Calculated properties

| Formula | Space group | System | Theory | Remark | Highest optical phonon frequency at Γ [1/cm] | expt. |
|---|---|---|---|---|---|---|
| Si5C2Ge2Sn | R3m | - | r2SCAN | without LO-TO splitting | 750 | - |
| Y6SbAs3Se2 | C2 | - | PBEsol | without LO-TO splitting | 223 | - |
| Pb3SnS4 | Amm2 | - | rVV10 | without LO-TO splitting | 236 | - |
| Nb4GaSiN2 | P-6m2 | - | PET-OMat-S (machine-learned potential) | without LO-TO splitting | 516 | - |
| In3Al2P3As2 | Imm2 | +2% (001) biaxial strain, out-of-plane dimension fixed | PET-MAD-S 1.6 (machine-learned potential) | without LO-TO splitting | 406 | - |
| lead disulfide | P42/mnm | - | PBEsol | without LO-TO splitting | 299 | - |
| Si3Sb4 | Fd-3m | - | PET-MAD-S 1.6 (machine-learned potential) | without LO-TO splitting | 313 | - |
| In4AlP4As | Imm2 | biaxial ε∥ = -1.5%, (010) plane | PET-OMAD-S (machine-learned potential) | without LO-TO splitting | 407 | - |
| Ni2CuAl | Pmmm | - | PBEsol | without LO-TO splitting | 336 | - |
| Mg2CdZn2S5 | R3m | - | PET-OMat-S (machine-learned potential) | without LO-TO splitting | 387 | - |
| PtCo3Al4 | P4/mmm | - | HSE06 | without LO-TO splitting | 437 | - |
| ScZn2BiO6 | R3 | - | r²SCAN+D3(BJ)-ATM | without LO-TO splitting | 648 | - |
| Ca2Zn2S3Se | Pm | - | PBEsol | without LO-TO splitting | 314 | - |
| Sc3O | R-3c | - | SevenNet-0 (machine-learned potential) | without LO-TO splitting | 266 | - |
| CaHN | Pnma | - | r2SCAN | without LO-TO splitting | 3357 | - |
| tungsten diarsenide | P6422 | - | HISS | without LO-TO splitting | 257 | - |
| AuPt | P-6m2 | - | PBEsol | without LO-TO splitting | 131 | - |
| HfCoNiSi3 | R3m | +1% (0001) biaxial strain, out-of-plane dimension fixed | PET-OMAD-S (machine-learned potential) | without LO-TO splitting | 338 | - |
| CuPN2 | I-42d | - | GAM | without LO-TO splitting | 1039 | - |
| YNi4In | F-43m | - | PET-OMat-S (machine-learned potential) | without LO-TO splitting | 291 | - |
| KMgPCl6 | P312 | biaxial ε∥ = +3.6%, (10-10) plane | PBEsol | without LO-TO splitting | 369 | - |
| SrAgGe3 | I4mm | - | PBEsol | without LO-TO splitting | 210 | - |
| mercury(II) selenide | Pnma | -2.25% (100) biaxial strain, out-of-plane dimension fixed | rVV10 | without LO-TO splitting | 188 | unstrained HgSe (F-43m): highest zone-centre phonon = 133 cm⁻¹ (90 K, Raman scattering) |
| TaSi2C3 | P3m1 | uniaxially strained by -1% along [0001] | HSEsol | without LO-TO splitting | 840 | - |